Simulation summary

DFT (r2SCAN) run on MgTlAsCl6 in P312 finished: formation enthalpy = -1.32 eV per atom
M06-2X run on BaSrAuAs in F-43m finished: calculated minimum direct band gap = 3.248 eV
DFT (PBEsol) run on Mg2RuH6 in Fm-3m (remark: without LO-TO splitting) finished: maximum zone-center phonon frequency (no LO-TO splitting) = 1993 cm^-1
HSEsol run on In2Ga3P4As in Imm2 finished: calculated band gap = 1.65 eV
DFT (r2SCAN) run on In5GaAs2Sb4 in C2, (001)-plane biaxial strain: +4.5% finished: strain energy per atom = 31.85 meV/atom, ⟨σ∥⟩ (tension positive) = 3.415 GPa
DFT (r2SCAN) run on MgZn5CdO7 in Cm (remark: without LO-TO splitting) finished: maximum zone-center phonon frequency (no LO-TO splitting) = 597 cm^-1
DFT (r2SCAN) run on ordered Mg0.5Zn0.5O in P4/mmm, [110] axis strained by +3%, remaining dimensions unchanged finished: strain energy per atom = 6.499 meV/atom, applied uniaxial stress (σ > 0 for tension) = 7.069 GPa
MACE-MPA-0 (machine-learned potential) run on TiAuGa in F-43m, (001) in-plane biaxial strain of -3.6%, no out-of-plane cell relaxation finished: strain energy per atom = 39.26 meV/atom, ⟨σ∥⟩ (tension positive) = -10.33 GPa
DFT (r2SCAN) run on LaRh2In3 in P6/mmm finished: V/N = 21.6 A^3/atom
r2SCAN+SOC run on Nb10SnPb in C2/m, [100] axis strained uniaxially by -2.25% finished: N(E) within ~0.4 eV of EF = 0.789 states/eV per atom, strain energy per atom = 3.909 meV/atom, applied uniaxial stress (σ > 0 for tension) = -3.107 GPa
PBEsol+SOC run on RbY2InS4 in P-6m2 finished: K0 = 47 GPa
HISS+SOC run on Ba2HfTiRh2P4 in C222 finished: N(E) within ~0.2 eV of EF = 0.292 states/eV per atom
DFT (PBEsol) run on InBiTa2O8 in P-1, (001)-plane biaxial strain: -0.8% finished: V/N = 12.6 A^3/atom
HSE12s run on BiSbSe2Te in P2_1/m, at 3 GPa finished: calculated minimum direct band gap = 0.683 eV [measured: BiSbSe2Te (alloy, R-3m) at ambient pressure: band gap = 0.16 eV (300 K, onset of infrared transmittance)]
DFT (PBEsol) run on AgCuZnSiTe4 in I-4 (remark: without LO-TO splitting) finished: maximum zone-center phonon frequency (no LO-TO splitting) = 337 cm^-1
DFT (PBEsol) run on PtNi4 in I4/m, -3% uniaxial strain along [110] finished: lowest optical phonon frequency at Γ (imaginary shown as negative) = 160.5 cm^-1
DFT (PBEsol) run on ordered Si0.5Ge0.5 in P-6m2, +2.4% shear deformation between [0001] and [11-20] finished: lowest optical phonon frequency at Γ (imaginary shown as negative) = 60.03 cm^-1
r2SCAN+rVV10 run on Ba2MnTeO6 in Fm-3m, (001)-plane biaxial strain: +0.75% (remark: not the ground state) finished: magnetic moment = 0.50 μ_B/atom
HISS run on Mg4IrRhGe2 in P-6m2 finished: V/N = 17.1 A^3/atom
PET-OMAD-S (machine-learned potential) run on BaCdGa in P6_3/mmc finished: formation enthalpy = -0.34 eV per atom
DFT (r2SCAN) run on Zr2Sn in I4/mmm finished: V/N = 22.5 A^3/atom
DFT (PBEsol) run on LaPdAs2 in R-3m finished: directionally averaged resistivity–mean free path product = 18.67 10⁻¹⁶ Ω m², ab-plane ρ × λ = 14.54 10⁻¹⁶ Ω m², bulk resistivity × MFP, c direction = 43.10 10⁻¹⁶ Ω m², isotropic Poisson ratio (VRH) = 0.368, aggregate compressional wave velocity VP = 4.146 km s⁻¹, polycrystalline transverse sound velocity = 1.892 km s⁻¹
HSEsol run on Ca2TaN3 in C2/c finished: polycrystalline transverse sound velocity = 3.252 km s⁻¹, elastic Debye temperature θD = 439.2 K
r2SCAN+rVV10 run on Ca3AtI5 in R3 (remark: doubtful: it includes the strain energy of another functional's geometry) finished: mixing enthalpy with respect to P-3m1 CaAt2 and P-3m1 CaI2 = 0.717 meV/atom
SevenNet-0 (machine-learned potential) run on Er2O2S in P-3m1 finished: lowest optical phonon frequency at Γ (imaginary shown as negative) = 92.89 cm^-1
DFT (r2SCAN) run on potassium tellurate (K2TeO4) in I-42m finished: calculated density = 2.450 g cm⁻³, average nearest-neighbour interatomic distance = 2.065 Å, lattice parameter a = 6.415 Å, c lattice constant = 8.887 Å, ⟨d⟩ from the K site to its 4 NNs = 2.674 Å
r2SCAN+SOC run on MgLaCu2 in Fm-3m, (111)-plane biaxial strain: +1.2% finished: N(E) within ~0.2 eV of EF = 0.745 states/eV per atom, average vF = 4.216 10⁵ m/s, ⟨σ∥⟩ (tension positive) = 0.345 GPa
DFT (PBEsol) run on InGaAl2N3As in Pm finished: N(E) within ~0.4 eV of EF = 0.145 states/eV per atom, largest normal-mode wavenumber at the simulation cell's Brillouin-zone center = 584.9 cm^-1, mixing enthalpy with respect to Pm Ga2Al2N3As and Pm In2Al2N3As = 45.19 meV/atom
rVV10 run on Zr2SnS5Se in P3m1 finished: harmonic mean of the directional hole effective masses = 0.326 m_0, modulus of rigidity (Hill average) = 22.60 GPa, VRH-averaged elastic modulus E = 56.51 GPa, elastic stiffness constant C11 = 121.7 GPa, elastic stiffness constant C12 = 29.49 GPa
SevenNet-0 (machine-learned potential) run on Ge3Si2C in P3m1, (10-10)-plane biaxial strain: +0.5% finished: V/N = 18.1 A^3/atom
HSEsol run on AuAgIn4 in P4/mmm finished: N(E) within ~0.2 eV of EF = 0.304 states/eV per atom
PET-OMat-S (machine-learned potential) run on ordered In0.375Ga0.625N in P3m1 finished: modulus of rigidity (Hill average) = 78.52 GPa, VRH-averaged elastic modulus E = 199.2 GPa, elastic stiffness constant C11 = 252.0 GPa, elastic stiffness constant C12 = 90.11 GPa, elastic stiffness constant C13 = 76.96 GPa, elastic stiffness constant C33 = 299.3 GPa